(110) MnFeAs surface (F-43m), 7.7 Å slab
functional: MS-PBEl
remark: doubtful
N(E) within ~0.2 eV of EF: 0.513 states/eV per atom
electron spin polarization in an energy window around EF: 77.65 %
max. atomic spin moment ms: 3.445 μ_B

(001) YRuSn2 surface (Cmcm), 3.7 Å slab
functional: DFT (r2SCAN)
N(E) within ~0.2 eV of EF: 1.044 states/eV per atom

Fe2Co (I4/mmm)
functional: EAM (force field)
atomic volume: 11.5 Å^3/atom

ordered Si0.5Ge0.3Sn0.2 (Imm2)
functional: hybrid DFT (HSE06)
theoretical maximum gap around the Fermi energy: 0.560 eV
theoretical HOMO-LUMO gap: 0.560 eV

Ag2MoBr6 (R-3)
functional: optB86b-vdW+SOC
magnetic moment: 0.22 μB/atom

In5PAs3Sb (C2), Ge substituting for As (site 2 of 3), 1 in 9
functional: SCAN+rVV10
theoretical HOMO-LUMO gap: 0.000 eV

Ca3Sb2P (P6_3)
functional: BEEF-vdW
theoretical VBM–CBM gap: 0.00 eV

SrTiF6 (Fm-3m)
functional: PET-MAD-S 1.6 (machine-learned potential)
atomic volume: 19.7 Å^3/atom

(010) CuSnSbSe3 surface (P2_1/m), 4.0 Å slab
functional: DFT (r2SCAN)
theoretical VBM–CBM gap: 0.95 eV

HgTlCl, (100) thin film, ca. 9 Å thick, in the ordered crystal's own setting, outermost Cl sites occupied by I
functional: HISS
theoretical VBM–CBM gap: 1.30 eV

Zr5NO2, (110) film, about 10 Å thick (on the ordered crystal's own axes)
functional: DFT (PBEsol)
theoretical VBM–CBM gap: 0.00 eV

Sr2IrZn (R3m), neutral Sr interstitial, 28-atom cell, from the pure elements
functional: r²SCAN+SOC
remark: doubtful: it includes the strain energy of another functional's geometry
defect formation energy: 1.83 eV

ScZr3Zn8 (P3m1), substitutional Ta on the Zr site (TaZr) (next to 12 Zn and 4 Zr), on 1 of 9 sublattice sites
functional: hybrid DFT (HSE06)
remark: doubtful: it includes the strain energy of another functional's geometry
substitutional energy: 0.64 eV

(100) Nb2Si surface (I4/mcm), 12.3 Å slab
functional: hybrid DFT (HSE06)
work function Φ: 3.55 eV

Ni4Au3In2 (C2/m)
functional: SOGGA
atomic volume: 14.4 Å^3/atom

PtPdZn4, (100) thin film, ca. 8 Å thick, in the ordered crystal's own setting, outermost Zn sites occupied by Ag
functional: DFT (PBEsol)
mean nearest-neighbour (NN) spacing: 2.648 angstrom
thickness between the outermost atoms: 7.063 angstrom
first-neighbor distance from a substitutional site to the film's host atoms: 2.782 angstrom

Mo3ReS5Se3 (Cm)
functional: HISS
N(E) within ~0.4 eV of EF: 0.182 states/eV per atom

β-quartz SiO2
functional: DFT (r2SCAN)
atomic volume: 13.7 Å^3/atom
measured: volume = 13.23 Å³/atom (diffraction)

(110) HfPdNi surface (I4mm), 6.9 Å slab
functional: DFT (r2SCAN)
work function Φ: 4.30 eV

Ga4NAs2Sb (I-42m)
functional: HSE12
theoretical direct gap Eg,dir: 1.296 eV

Eu2Zn3In (Cm)
functional: hybrid DFT (HSE06)
theoretical VBM–CBM gap: 0.00 eV

(110) Y2ZnIn surface (Fm-3m), 12.8 Å slab
functional: r²SCAN+SOC
remark: doubtful
N(E) within ~0.2 eV of EF: 0.943 states/eV per atom

Hg3Zn2Te5 (Imm2), (100) surface, 4.5 Å film
functional: optB88-vdW
CBM depth below vacuum: 3.36 eV

CrIrGa2 (Fm-3m)
functional: WC
remark: doubtful: it includes the strain energy of another functional's geometry
ΔHf: -0.23 eV atom⁻¹